When SrV$_2$MoO$_8$ (C2/m, #12) is calculated with PBEsol, the atomic volume is 14.8 Å³ per atom.
When BaV$_2$F$_6$ (P$\bar{3}$1m, #162) is calculated with r2SCAN (remark: not the ground state), the atomic volume is 16.2 Å³ per atom.
When CaAg$_2$GaS$_4$ (I$\bar{4}$2m, #121) is calculated with MACE-MPA-0 (machine-learned potential), the atomic volume is 21.3 Å³ per atom.
When In$_6$PAs$_5$ (Cm, #8) is calculated with SevenNet-0 (machine-learned potential), the atomic volume is 29.0 Å³ per atom.
We ran r2SCAN+D3(BJ) on HfZrTi2Te8 (C2/m) and found that its atomic volume is 28.9 Å³ per atom.
When TiCoNi$_6$ (P4/mmm, #123) is calculated with EAM (force field), the atomic volume is 11.6 Å³ per atom.
When CuInSe2 (I-42m) is calculated with MS2, the atomic volume is 26.0 Å³ per atom. When CuInSe2 (I-42d) is measured, the volume is 24.24 Å³/atom (diffraction).
When PdNiIn$_2$ (Fm$\bar{3}$m, #225) is calculated with PBEsol, the atomic volume is 16.1 Å³ per atom.
When Tl$_3$In$_2$I$_5$ (C2/m, #12) is calculated with HSE06, the atomic volume is 44.3 Å³ per atom.
We ran SCAN+rVV10 on Sn$_3$PbSe$_2$Te$_2$ (Fmm2, #42) and found that its atomic volume is 30.7 Å³ per atom.
When Mg$_6$Y$_6$PdPtAg$_2$Al$_2$ (P$\bar{6}$, #174) is calculated with BEEF-vdW, the atomic volume is 23.2 Å³ per atom.
When Zr6IrBi2 (P-62m, hexagonal) is calculated with r2SCAN, the atomic volume is 22.6 Å³ per atom.
When CsHO (Cmc2$_1$, #36) is calculated with r2SCAN+D3(BJ)-ATM, the atomic volume is 18.2 Å³ per atom.
When Hf$_8$Ti$_4$OsRu$_3$ (I4/mmm, #139) is calculated with BEEF-vdW, the atomic volume is 18.5 Å³ per atom.
We ran PET-MAD-S 1.6 (machine-learned potential) on MgHg$_2$ZnTe$_4$ (Cm, #8) and found that its atomic volume is 33.3 Å³ per atom.
When BaAu2ZnIn (I-4m2) is calculated with PET-OMat-S (machine-learned potential), the atomic volume is 25.5 Å³ per atom.
When Sr3Ag (R-3c) is calculated with PBEsol, the atomic volume is 44.9 Å³ per atom.
When ScNbBi (Fmmm, #69) is calculated with SevenNet-l3i5 (machine-learned potential), the atomic volume is 22.7 Å³ per atom.
When MgTi$_3$O$_6$ (R$\bar{3}$, #148) is calculated with r2SCAN+rVV10, the atomic volume is 10.6 Å³ per atom.
We ran PBEsol on Fe$_3$Co$_2$Ni$_7$ (C2, #5) and found that its atomic volume is 10.6 Å³ per atom.
We ran PBEsol on Sr$_6$SnGeO$_2$ (Imm2, #44) and found that its atomic volume is 25.9 Å³ per atom.
When Hf$_2$TiMoSi$_2$ (P2$_1$/m, #11) is calculated with PET-MAD-S 1.6 (machine-learned potential), the atomic volume is 16.8 Å³ per atom.
We ran PBEsol on RhCoNiAl$_3$ (P4mm, #99) and found that its atomic volume is 12.1 Å³ per atom.
When Y5HfN6 (C2/m) is calculated with r2SCAN, the atomic volume is 14.0 Å³ per atom.